{"formula": "stannite Cu₂ZnGeTe₄", "case": "-3% strain applied along the [110] axis", "xc": "DFT-PBEsol", "remark": "without LO-TO splitting", "ω_max(Γ) [cm⁻¹]": 225}
{"formula": "rhombohedral Cd5 Se3 Te2", "sg": "R3m", "case": "-0.75% strain applied along the [0001] axis", "xc": "DFT-r2SCAN", "average volume per atom [A^3/atom]": 31.2}
{"formula": "cubic Re1 S1 Se1", "sg": "F4̄3m", "xc": "LAK", "average volume per atom [A^3/atom]": 19.7}
{"formula": "SrSn5", "sg": "P6/mmm", "xc": "DFT-r2SCAN", "bulk modulus B_0 [GPa]": 42}
{"formula": "rhombohedral calcium iridium silicide (Ca₂Ir₃Si)", "sg": "R3̄m", "xc": "DFT-HSE06", "density of states within about 0.2 eV of the Fermi energy [states/eV per atom]": 0.432, "G_Hill [GPa]": 67.26, "Hill-averaged Young's modulus [GPa]": 177.0, "c11 [GPa]": 285.9, "c12 [GPa]": 106.2, "c13 [GPa]": 100.6}
{"formula": "tetragonal LaY₄Ag intermetallic", "sg": "P4/mmm", "xc": "DFT-r2SCAN", "density of states within about 0.2 eV of the Fermi energy [states/eV per atom]": 1.567, "direction-averaged ω_p [eV]": 3.289, "ħω_p,ab [eV]": 3.667, "bare c-axis plasma frequency ω_p,c [eV]": 2.358, "direction-averaged ρλ [10⁻¹⁶ Ω m²]": 14.05, "in-plane ρ_0 × λ (⊥ c) [10⁻¹⁶ Ω m²]": 11.92}
{"formula": "trigonal Se3 Ta1 Te1 W1", "sg": "P3m1", "case": "(0001)-plane biaxial strain: +3%", "xc": "LDA (VWN)", "density of states within about 0.2 eV of the Fermi energy [states/eV per atom]": 0.504}
{"formula": "tetragonal Sc₂NiAg intermetallic", "sg": "P4/mmm", "xc": "vdW-DF-cx", "remark": "doubtful: it includes the strain energy of another functional's geometry", "formation enthalpy [eV/atom]": -0.39}
{"formula": "Ta3Nb5Au2", "sg": "Amm2", "xc": "DFT-r2SCAN", "density of states within about 0.2 eV of the Fermi energy [states/eV per atom]": 0.892}
{"formula": "GeSi3", "sg": "P2/m", "case": "-1.5% biaxial strain in the (010) plane", "xc": "DFT-r2SCAN", "remark": "without LO-TO splitting", "ω_max(Γ) [cm⁻¹]": 518, "expt.": "Si0.75Ge0.25 (diamond-type random alloy, Fd-3m): highest zone-centre phonon 502 cm⁻¹ (film, 300 K, Raman scattering)"}
{"formula": "trigonal ZnAg intermetallic", "sg": "P3̄m1", "xc": "DFT-HSE06", "remark": "doubtful: it includes the strain energy of another functional's geometry", "formation enthalpy [eV/atom]": -0.02, "expt.": "ZnAg (phase not stated): formation enthalpy -14.2 kJ/mol (298 K)"}
{"formula": "trigonal bismuth gallium aluminum arsenide (BiGa₂Al₃As₆)", "sg": "P3m1", "xc": "DFT-r2SCAN", "remark": "doubtful: the gap is so narrow that the bands may be inverted", "CBM effective mass [m_e]": 0.73}
{"formula": "SrCuZnGa", "sg": "R3m", "xc": "HISS", "calculated band gap [eV]": 0.00}
{"formula": "tetragonal sodium gallium aluminum oxide (Na₂GaAlO₄)", "sg": "I4̄", "xc": "DFT (LDA)", "c33 [GPa]": 72.24, "c44 [GPa]": 59.92, "Hill-averaged Poisson ratio": 0.315, "polycrystalline longitudinal sound velocity [km s⁻¹]": 6.007, "v_t (polycrystal) [km s⁻¹]": 3.123, "Debye temperature derived from elastic moduli [K]": 453.3}
{"formula": "monoclinic Cs1 F4 O2 Os1 Rb1", "sg": "Cm", "case": "(001)-plane biaxial strain: +1.5%", "xc": "DFT-r2SCAN", "energy relative to the unstrained structure [meV per atom]": 1.275, "mean in-plane stress (negative in compression) [GPa]": 0.760}
{"formula": "rhombohedral Ag1 Ca1 Cl1 Se1", "sg": "R3̄m", "xc": "optB88-vdW", "remark": "doubtful: it relaxed to a cell whose proportions differ from the given one's by over 8%", "formation enthalpy [eV/atom]": -1.66}
{"formula": "cubic TiAuIn intermetallic", "sg": "F4̄3m", "case": "(001)-plane biaxial strain: +2%", "xc": "DFT-r2SCAN", "energy relative to the unstrained structure [meV per atom]": 7.309, "mean in-plane stress (negative in compression) [GPa]": 2.880}
{"formula": "Mo3Cu", "sg": "Immm", "xc": "DFT-HSE06", "formation enthalpy [eV/atom]": 0.34}
{"formula": "tetragonal lutetium scandium telluride (LuScTe)", "sg": "P4/nmm", "xc": "MACE-MPA-0 (machine-learned potential)", "remark": "without LO-TO splitting", "ω_max(Γ) [cm⁻¹]": 230}
{"formula": "trigonal Rh₂Al₃ intermetallic", "sg": "P3̄m1", "xc": "PBEsol+DMFT", "largest paramagnetic-state d-shell local moment at long times [μ_B]": 0.027, "largest instantaneous d-shell magnetic moment [μ_B]": 1.095, "quasiparticle mass enhancement": 1.043}
{"formula": "Hf3N2O3", "sg": "Cmcm", "xc": "PET-OMAD-S (machine-learned potential)", "average volume per atom [A^3/atom]": 13.7}
{"formula": "rhombohedral As1 Cd1 Ga1 S1", "sg": "R3m", "xc": "DFT-HSE06", "average volume per atom [A^3/atom]": 24.1}
{"formula": "rhombohedral Hg7 S3 Se1 Te3", "sg": "R3m", "xc": "PET-OMat-S (machine-learned potential)", "formation enthalpy [eV/atom]": -0.12}
{"formula": "monoclinic Cd1 Mg1 S3 Se1 Zn2", "sg": "Cm", "xc": "CAM-B3LYP", "average volume per atom [A^3/atom]": 22.8}